At the BEEF-vdW level, V₃SnSe₈ (P-3m1, no. 164) shows an atomic volume of 24.1 Å³/atom.

At the r²SCAN level, Rb2NaAs (P63/mmc) shows an atomic volume of 35.9 Å³/atom.

At the PET-MAD-S 1.6 (machine-learned potential) level, Ag4Tl4S6TeSe (P1) shows an atomic volume of 27.0 Å³/atom.

According to HSE, β-BiFeO3 (Pnma) (remark: not the ground state) has an atomic volume of 12.0 Å³/atom. Measurements on BiFeO3 (R3c) find a volume of 12.36 Å³/atom (296 K, diffraction).

According to HSE, Al₂InSb₃ (Cmc2₁, no. 36) has an atomic volume of 31.1 Å³/atom.

At the GGA-PBEsol level, HfTaNb (Cm, no. 8) shows an atomic volume of 18.7 Å³/atom.

At the PET-MAD-S 1.6 (machine-learned potential) level, Cu2AlTeSe2 (Cmc21) shows an atomic volume of 23.0 Å³/atom.

At the PET-OMat-S (machine-learned potential) level, CoGaGe (F-43m, no. 216) shows an atomic volume of 15.1 Å³/atom.

At the r²SCAN level, Nb2FeB2 (P4/mbm) (remark: doubtful) shows an atomic volume of 11.4 Å³/atom.

At the GGA-PBEsol level, ZnCd3Hg6S4Te6 (Pm) shows an atomic volume of 29.9 Å³/atom.

At the rVV10 level, YCuMnTe3 (Cmcm) shows an atomic volume of 28.4 Å³/atom.

According to MS-PBEl, praseodymium aluminate (Pm-3m, no. 221) has an atomic volume of 10.7 Å³/atom. Experimentally, PrAlO3 (R-3c) has a volume of 10.78 Å³/atom (diffraction).